formula & symmetry & system & expt. & functional & result \\
\hline
GeBiSbS4 & I-4m2 & - & - & PW91 & lowest optical phonon at the zone centre (negative if imaginary) -146.5 cm⁻¹ \\
ordered Hf0.5Ti0.5N & P-6m2, no. 187 & - & - & PET-OMat-S (machine-learned potential) & lowest optical phonon at the zone centre (negative if imaginary) 167.7 cm⁻¹ \\
Ge2HfSnO6 & P4/mmm & - & - & PBEsol & lowest optical phonon at the zone centre (negative if imaginary) -235.1 cm⁻¹ \\
CdRh2O4 & Fd-3m & on the lattice of ZnRh2O4 & - & PBEsol & lowest optical phonon at the zone centre (negative if imaginary) 131.8 cm⁻¹; birefringence (extraordinary less ordinary index) 0.000 \\
ordered Sc0.5In0.5N & C2/m, no. 12 & biaxial ε∥ = -2.25%, (001) plane & - & PET-MAD-S 1.6 (machine-learned potential) & lowest optical phonon at the zone centre (negative if imaginary) 143.8 cm⁻¹ \\
Ge1 S1 Se1 & - & 2D form, biaxial in-plane strain ε = -1.5% & - & LDA & lowest optical phonon at the zone centre (negative if imaginary) 120.7 cm⁻¹ \\
Se & P3121, no. 152 & biaxial ε∥ = -3%, (0001) plane & - & PET-OMat-S+D3(BJ) (machine-learned potential) & lowest optical phonon at the zone centre (negative if imaginary) 116.9 cm⁻¹ \\
columbite TiO2 & - & [001] axis strained by +1.6%, remaining dimensions unchanged & - & GFN1-xTB (tight binding) & lowest optical phonon at the zone centre (negative if imaginary) 128.8 cm⁻¹ \\
Ag1 Al2 Co1 & P4/mmm, no. 123 & biaxial ε∥ = -1.2%, (001) plane & - & PBEsol & lowest optical phonon at the zone centre (negative if imaginary) 87.18 cm⁻¹ \\
2H-WSe2 & P63/mmc, no. 194 & - & - & optB88-vdW & lowest optical phonon at the zone centre (negative if imaginary) 27.16 cm⁻¹ \\
Ca2TiGeO6 & R3 & - & - & MACE-MPA-0 (machine-learned potential) & lowest optical phonon at the zone centre (negative if imaginary) 163.7 cm⁻¹ \\
Al2 Bi3 In2 P1 & Pmm2, no. 25 & - & - & PBEsol & lowest optical phonon at the zone centre (negative if imaginary) 24.86 cm⁻¹ \\
MgZnAsCl & P3m1 & - & - & PET-MAD-S 1.6 (machine-learned potential) & lowest optical phonon at the zone centre (negative if imaginary) -69.54 cm⁻¹ \\
B2 MgSc & - & -2% uniaxial strain parallel to [110] & - & r²SCAN & lowest optical phonon at the zone centre (negative if imaginary) 265.7 cm⁻¹ \\
Ni1 Pb2 & Pnnm, no. 58 & - & - & PBE & lowest optical phonon at the zone centre (negative if imaginary) 30.63 cm⁻¹ \\
hcp Cu & - & +2% uniaxial strain parallel to [11-20] & - & MACE-MPA-0 (machine-learned potential) & lowest optical phonon at the zone centre (negative if imaginary) 100.2 cm⁻¹ \\
C2 Ta1 W1 & P4/mmm, no. 123 & under biaxial strain of +2.4% in the (001) plane, other dimensions fixed & - & SevenNet-l3i5 (machine-learned potential) & lowest optical phonon at the zone centre (negative if imaginary) -139.2 cm⁻¹ \\
CaCuP & P63/mmc & +3% uniaxial strain along [0001] & - & r²SCAN & lowest optical phonon at the zone centre (negative if imaginary) 94.57 cm⁻¹ \\
Mg1 O8 Sn7 & R3m, no. 160 & - & - & SevenNet-l3i5+D3(BJ) (machine-learned potential) & lowest optical phonon at the zone centre (negative if imaginary) -27.74 cm⁻¹ \\
Pb2CGe & R3m & - & - & PET-MAD-S 1.6 (machine-learned potential) & lowest optical phonon at the zone centre (negative if imaginary) 42.62 cm⁻¹ \\
cubic SrZrO3 & - & under 3 GPa pressure & - & PET-MAD-S 1.6 (machine-learned potential) & lowest optical phonon at the zone centre (negative if imaginary) -66.21 cm⁻¹ \\
SnPtS4 & C2/m & - & - & PET-MAD-S 1.6+D3(BJ) (machine-learned potential) & lowest optical phonon at the zone centre (negative if imaginary) 97.31 cm⁻¹ \\
Ba1 C1 Pd2 S1 & P4mm, no. 99 & - & - & PET-MAD-S 1.6 (machine-learned potential) & lowest optical phonon at the zone centre (negative if imaginary) 38.45 cm⁻¹ \\
Ge3 N4 & I-43d, no. 220 & - & Ge3 N4 (Fd-3m): refractive index = 2.4 (Brillouin scattering combined with laser ultrasonics) & PBEsol & lowest optical phonon at the zone centre (negative if imaginary) 143.8 cm⁻¹; mean electronic relative permittivity 5.768; long-wavelength refractive index (mean over directions) 2.402; birefringence (extraordinary less ordinary index) 0.000 \\
ordered In0.5Al0.5Sb & P-4m2, no. 115 & under 8 GPa pressure & - & PBE & lowest optical phonon at the zone centre (negative if imaginary) 34.44 cm⁻¹ \\
N-melilite La2Si3N4O3 & - & - & - & MACE-MPA-0 (machine-learned potential) & lowest optical phonon at the zone centre (negative if imaginary) 74.20 cm⁻¹ \\
Sc3Ga2N5 & I4/mmm & - & - & PBE & lowest optical phonon at the zone centre (negative if imaginary) 20.81 cm⁻¹ \\
In2Ga3AlP6 & P3m1 & - & - & SevenNet-0+D3(BJ) (machine-learned potential) & lowest optical phonon at the zone centre (negative if imaginary) 34.93 cm⁻¹ \\
ordered ZrPCl0.5Br0.5 & - & 2D form & - & PBEsol & lowest optical phonon at the zone centre (negative if imaginary) 38.99 cm⁻¹ \\
Al1 Co1 Cu1 Ni1 & I-4m2, no. 119 & - & - & SevenNet-l3i5 (machine-learned potential) & lowest optical phonon at the zone centre (negative if imaginary) 180.8 cm⁻¹ \\
Pb1 S2 Zn1 & P3m1, no. 156 & - & - & LDA & lowest optical phonon at the zone centre (negative if imaginary) 22.91 cm⁻¹ \\
ordered Sn0.2Si0.8C & P3m1, no. 156 & biaxial ε∥ = -3.6%, (0001) plane & - & GFN1-xTB (tight binding) & lowest optical phonon at the zone centre (negative if imaginary) 88.83 cm⁻¹ \\